Simulation summary

PET-MAD-S 1.6 (machine-learned potential) gives KLaTe<sub>2</sub> (space group R-3m) an average volume per atom of 39.0 A^3/atom. In experiments on KLaTe2 (R-3m), the volume is 38.36 Å³/atom (diffraction).

PET-OMAD-S (machine-learned potential) gives AgAl (space group R-3m) an average volume per atom of 16.3 A^3/atom. In experiments on AgAl (R-3m), the volume is 17.18 Å³/atom (diffraction).

r2SCAN gives ScCl<sub>3</sub> (scandium trichloride) (space group Pm-3m) an average volume per atom of 30.6 A^3/atom. Experiment gives ScCl3 (R-3) a volume of 26.11 Å³/atom (293 K, diffraction).

MACE-MPA-0 (machine-learned potential) gives antifluorite dimagnesium stannide (space group Fm-3m) an average volume per atom of 25.9 A^3/atom. As measured, it has a volume of 25.80 Å³/atom (diffraction).

PBE predicts that Pb3GeO8 (space group Immm) has an average volume per atom of 13.4 A^3/atom.

PBEsol predicts that NaCl-type tin monoarsenide (pressurized to 3 GPa) has an average volume per atom of 22.4 A^3/atom.

PBEsol predicts that MoN<sub>2</sub>V (space group P-6m2) has an average volume per atom of 9.1 A^3/atom.

PBE predicts that WC-type niobium(III) nitride (space group P-6m2) (pressurized to 1.5 GPa) has an average volume per atom of 10.9 A^3/atom. Experiment gives NbN (P-6m2) at ambient pressure a volume of 10.44 Å³/atom (diffraction).

PBE predicts that rock-salt titanium(III) nitride has an average volume per atom of 9.7 A^3/atom. In experiments on TiN (Fm-3m), the volume is 9.51 Å³/atom (diffraction).

MACE-MPA-0 (machine-learned potential) gives rutile-type rhodium(IV) oxide an average volume per atom of 10.9 A^3/atom.

PBEsol gives full-Heusler LuPd<sub>2</sub>Sn an average volume per atom of 18.2 A^3/atom. In experiments on it, the volume is 18.34 Å³/atom (diffraction).

PBEsol gives BGaNP (space group P3m1) (+3.6% (0001) biaxial strain) an average volume per atom of 12.5 A^3/atom.